Computed values

formula  symmetry  theory  result  experiment
NiSbS  P213  DFT-HSE06  calculated fundamental gap including spin–orbit effects 0.00 eV  band gap = 0 eV (metallic, no gap)
ScMoGe  Pnma  DFT-r2SCAN  maximum ρλ over the transport axes 34.2 ×10⁻¹⁶ Ω m²  -
K2UBr5  Pnma  DFT-HSE06  calculated direct band gap 3.12 eV  -
NaLaTiO4  P4/nmm  DFT-r2SCAN  avg. Bader charge (Na) 0.89 e; avg. Bader charge (La) 2.12 e; avg. Bader charge (Ti) 2.26 e; avg. Bader charge (O) -1.32 e  -
LuCu2  Imma  DFT-r2SCAN  maximum ρλ over the transport axes 15.3 ×10⁻¹⁶ Ω m²  -
Au2In2Se3S  C2  r2SCAN+rVV10  avg. Bader charge (Au) 0.04 e; avg. Bader charge (In) 1.17 e; avg. Bader charge (Se) -0.57 e; avg. Bader charge (S) -0.69 e  -
CeNi4PdH7  F-43m  DFT-r2SCAN  electronic density of states at the Fermi level N(E_F) 0.22 per eV per atom  -
Rb2CuIrCl6  P-3m1  DFT-HSE06  calculated bandgap energy 2.55 eV  -